When Mo2O2ICl7 (space group No. 1) (under 0.5 GPa) is calculated with HLE17, the electron band mass is 1.61 m_e. When Co2Cu3Au3 (space group No. 10) is calculated with vdW-DF-cx, the DOS within ~0.2 eV of E_F is 0.798 states/eV per atom, the spin polarisation of the electronic states near the Fermi level is -63.99 % and the largest atomic spin magnetic moment is 1.718 μB. We ran PBEsol on HfIr6Sn (space group No. 65) (Cmmm ordered phase) and found that its volume per atom is 15 Å3/atom. When Zr3TaAu8 (space group No. 71) (at the lattice parameters of TaNb3Au8) is calculated with HISS, the DOS within ~0.4 eV of E_F is 0.320 states/eV per atom. We ran LDA on monocalcium aluminate (space group No. 11) and found that its theoretical E_g (direct) is 5.035 eV. We ran HSE06 on Ag2B2SSe3 (space group C2) (C2 order with 33% unlike pairs) and found that its relative energy vs. the C2 ordering with 50% heteroatomic pairs is 3.382 meV per atom. We ran HSE06 on KZnAs (space group P63/mmc) and found that its D_calc is 3.695 g/cm³, its ⟨d_NN⟩ is 2.819 Å, its unit cell dimension a is 4.239 Å, its c-axis lattice parameter is 10.36 Å and its mean K-site bond distance (CN = 12) is 3.563 Å. Experimentally, KZnAs (P63/mmc) has a = 4.23, c = 10.234 Å (diffraction). We ran SCAN on SrRh2O6 (space group No. 162) and found that its spin polarisation of the electronic states near the Fermi level is -94.76 % and its largest atomic spin magnetic moment is 0.945 μB.